compound	symmetry	system	method	remark	result	measured
Ru2CoSn	Fm-3m	-	r2SCAN	doubtful: it includes the strain energy of another functional's geometry	ΔHf 0.1 eV/atom	-
MgZn3O4	Pmm2	neutral Mg vacancy, under -1% of biaxial strain in the (001) plane, 32-atom cell	LDA	-	total magnetization of the cell 1.968 μB; largest single-site spin moment (m_max) 0.287 μB	-
Mo1 Se4 W1	P-6m2	-	PBE0@PBE	-	computed energy band gap 1.9 eV	Mo0.5W0.5Se2 (monolayer, P63/mmc): optical gap 1.63 eV (monolayer, 12 K, photoluminescence)
hexagonal close-packed Ni (10-10)	-	slab thickness = 12.9 Å	PET-OMat-S (machine-learned potential)	-	surface formation energy 2.1 J m⁻²	Ni (fcc, Fm-3m): mean surface energy 1.8 J/m²
InCu3O2	P2	(100) surface, 13.7 Å film	PBE	-	surface formation energy 0.4 J m⁻²	-
SrCu2Sb2	P4/nmm	(100) surface, 11.3 Å film	PBEsol	-	surface formation energy 0.7 J m⁻²	-
Hg2 S2 Se1 Zn1 (11-20)	P3m1	slab thickness = 6.2 Å	PBE	-	electron affinity (EA) 4.5 eV	-
W2GeSi3	Cmmm	Nb substituting for W (next to 10 Si), 1 in 8	r2SCAN	-	near-Fermi-level density of states (DOS, window half-width ≈ 0.4 eV) 0.177 states/eV per atom	-
Cd8 S1 Se1 Te6	Cm	-	PET-OMAD-S (machine-learned potential)	-	mean atomic volume 32 Å3/atom	-
Ge1 Si1	R3m	point defect Bi(Ge) (site 3 of 5), on 1 of 20 sublattice sites	r2SCAN	doubtful: it includes the strain energy of another functional's geometry	substitution energy 1.8 eV	-
In2 S1 Se1	R3m	two-dimensional crystal, 3 ML	PBE+D3(BJ)	-	mean nearest-neighbour distance 2.598 Å; vertical height h between the lowest and highest atoms 21.64 Å; mean spacing of neighbouring layers 8.186 Å	-
Nb4CoP	P4/mcc	neutral Co vacancy, 24-atom cell	PBEsol	-	near-Fermi-level density of states (DOS, window half-width ≈ 0.4 eV) 0.954 states/eV per atom	-
CaMg2Bi2	P-3m1	(11-20) surface, 4.7 Å film	PBE	-	electron affinity (EA) 2.9 eV	-
Al5 As6 Ga1	P3m1	point defect In(Ga), on 1 of 4 sublattice sites	PET-OMat-S (machine-learned potential)	-	substitution energy 0.4 eV	-
Ta5Ge3	Fmmm	neutral Ta vacancy (4-fold site), 32-atom cell, Ta-rich	PBEsol	-	formation energy 1.6 eV	-
PbCdSeTe	R3m	(11-20) surface, 6.4 Å film	PET-MAD-S 1.6 (machine-learned potential)	-	surface formation energy 0.2 J m⁻²	-
Co4 Ni1 Si10	C2/m	point defect Si(i)^{0}, calculated in a cell of 45 atoms	PBE	-	near-Fermi-level density of states (DOS, window half-width ≈ 0.4 eV) 0.232 states/eV per atom	-
Si3 V5	P6_3/mcm	point defect v(V)^{0} (15-fold site), calculated in a cell of 32 atoms	r2SCAN	doubtful: a missing or small moment may come from starting with too little spin, or none	near-Fermi-level density of states (DOS, window half-width ≈ 0.4 eV) 0.709 states/eV per atom	-
half-Heusler TiPtGe (110)	F-43m	slab thickness = 10.5 Å	PBEsol	-	surface formation energy 2.2 J m⁻²	-
pyrite PdSe2 (001)	-	slab thickness = 12.2 Å	RPBE	doubtful: it includes the strain energy of another functional's geometry	surface formation energy -0.2 J m⁻²	-
B27 FeB (001)	-	slab thickness = 8.0 Å	PBE	-	near-Fermi-level density of states (DOS, window half-width ≈ 0.2 eV) 0.641 states/eV per atom; DOS spin polarization near EF -32.21 %; largest single-site spin moment (m_max) 2.076 μB	-
Bi1 K1 Pb1	Imma	-	vdW-DF-cx	doubtful: the k-mesh, or the interpolation on it, may be too coarse	ΔHf -0.3 eV/atom	-
Br3 Cs1 I3 K1 S1	R3m	-	PBEsol	doubtful	electron band mass 0.27 m0	-
As2 Se3	P2_1/c	-	HSE06	doubtful: the k-points may have missed a band edge, or a crossing of bands	computed minimum direct band gap 1.847 eV	As2 Se3 (phase not stated): smallest direct gap 2.0 eV (single crystal, 300 K, optical absorption)
Co1 Se1	P6_3/mmc	-	PBE	-	near-Fermi-level density of states (DOS, window half-width ≈ 0.2 eV) 0.952 states/eV per atom	-
In2 Ir1 (010)	Fddd	slab thickness = 5.0 Å	PBE	-	mean nearest-neighbour distance 2.676 Å; z_max − z_min of the slab's atomic positions 4.266 Å; shortest nearest-neighbor distance 2.622 Å	-
InGaS2	Pmn21	(100) surface, 3.8 Å film	PBEsol	-	electron affinity (EA) 4.5 eV	-
As2 Ga1 In2 Sb1	P3m1	-	revPBE+D3(BJ)	-	computed energy band gap 0.0 eV	-
Cd4 Mg1 S6 Zn1	Pm	-	LDA	-	ΔHf -0.8 eV/atom	-
cubic Laves phase YRh2	-	point defect V(Rh)^{0}, 24-atom cell, Rh-rich growth conditions	LAK	doubtful: it includes the strain energy of another functional's geometry	formation energy 1.9 eV	-
Be5ZnO6	P31m	-	MACE-MPA-0 (machine-learned potential)	-	excess enthalpy over a mechanical mixture of P63mc BeO and P63mc ZnO 39.19 meV per atom	-
LaNi2As2	P4/nmm	(100) surface, 6.3 Å film	PBEsol	-	surface formation energy 1.2 J m⁻²	-